Crystal	Symmetry	System	Method	Remark	Result	expt.
Ga$_4$In$_2$Se$_3$S$_3$	-	free-standing 2D crystal, uniaxially strained by +3% along a shortest lattice vector	HSE06@PBE	doubtful	ionization energy 6.42 eV	-
hexagonal SrKCO$_3$F	#187	+3% uniaxial deformation along [0001]	GGA-PBEsol	-	volume 16.3 Å³/atom	unstrained SrKCO3F (P-6m2): volume 16.07 Å³/atom (293 K, diffraction)
SrHg	Pm-3m	-	PBE+D3	-	energy of formation -0.52 eV/atom	-
orthorhombic GeTeO$_4$	#65	-	mBJ	-	hole mass (harmonic mean over directions) 0.648 m_e	-
trigonal Mo$_3$WZr$_2$N$_6$	#156	(11$\bar{2}$0)-plane biaxial strain: -1%	r²SCAN	-	volume 10.6 Å³/atom	-
tetragonal SnTiSr$_2$O$_6$	#123	P = 2 GPa	rigid-ion Morse (force field)	-	volume 12.6 Å³/atom	-
trigonal CuAl$_2$	#164	-	GGA-PBE	-	lattice constant a 2.859 Å; lattice constant c 6.257 Å; density 4.407 g/cm³; mean distance to the nearest neighbour 2.578 Å; shortest distance from Cu to its first shell of neighbours 2.578 Å; longest distance from Cu to its first shell of neighbours 2.859 Å	CuAl2 (θ, tetragonal, I4/mcm): density 4.34 g/cm³
SrSnNbTiO6	F-43m	-0.75% biaxial strain in the (001) plane	GGA-PBE	-	density 5.782 g/cm³; mean distance to the nearest neighbour 2.151 Å; shortest distance from Sn to its first shell of neighbours 2.811 Å; longest distance from Sn to its first shell of neighbours 2.829 Å; strain normal to the (001) plane 0.507 %	-
tetragonal In$_2$SnS$_2$Te$_2$	#119	constrained to the SnBi$_2$S$_2$Te$_2$ lattice	LDA	-	density of states within about 0.2 eV of the Fermi level 0.383 states/eV per atom	-
tetragonal SrBaOSe	#123	P = 6 GPa	GW (G0W0 from PBE)	-	calculated smallest direct gap 2.541 eV	-
C15 V$_2$Ta	#227	(001)-plane biaxial strain: -4.5%	GGA-PBEsol	-	calculated band gap 0.00 eV	unstrained V2Ta (C-15, Fd-3m): band gap 0 eV (a metal, no gap)
tetragonal InCo$_4$Eu$_7$Ge$_{12}$	#83	-	PBE+U	-	net moment 2.05 μB/atom	-
orthorhombic SnSiO$_4$	#65	-	HSE06@PBE	-	calculated band gap 3.66 eV	-
orthorhombic NiSi	#59	(010)-plane biaxial strain: +1.2%	GGA-PBEsol	-	volume 11.4 Å³/atom	unstrained NiSi (Pnma): volume 12.10 Å³/atom (diffraction)
monoclinic Cd$_3$TeO$_6$	#14	(001)-plane biaxial strain: -1%	GGA-PBEsol	-	mean electron mass 0.17 m_e	-
zinc-blende SiSn	-	-	GFN1-xTB (tight binding)	-	volume 27.5 Å³/atom	-
Cu3Cr2MnO6	C2/m	-	PBE+U	-	net moment 0.83 μB/atom	-
tetragonal TiPbO$_3$	-	+3% uniaxial deformation along [110]	GGA-PBE	-	mean transverse strain -1.731 %	-
tetragonal BiInCuZr	#129	+2% biaxial strain parallel to (001), zero out-of-plane strain	MACE-MPA-0 (machine-learned potential)	-	energy relative to the unstrained cell 10.15 meV/atom; mean in-plane stress, positive in tension 3.531 GPa	-
rhombohedral GaTlPAs	#160	-	GGA-PBE	-	volume 26.4 Å³/atom	-
tetragonal AlGa$_2$P$_3$	#119	uniaxially strained by +1% along [100], zero transverse strain	GGA-PBEsol	-	mean distance to the nearest neighbour 2.364 Å; shortest distance from P to its first shell of neighbours 2.361 Å; longest distance from P to its first shell of neighbours 2.373 Å	-
hexagonal GaYO$_3$	#194	-	SevenNet-l3i5 (machine-learned potential)	-	lowest optical phonon at the zone centre (negative if imaginary) 99.49 cm⁻¹	-
niningerite (MgS)	-	P = 10 GPa	GGA-PBEsol	without LO-TO splitting	top optical phonon 329 cm-1	MgS (Fm-3m) at ambient pressure: highest zone-centre phonon 240 cm⁻¹ (infrared spectroscopy)
κ-Co$_3$AlC	-	constrained to the MgCo$_3$C lattice	GGA-PBEsol	-	Poisson's ratio (Hill average) 0.278; longitudinal speed of sound in a polycrystal 7.255 km/s; transverse speed of sound in a polycrystal 4.025 km/s; elastic Debye temperature 612.1 K	-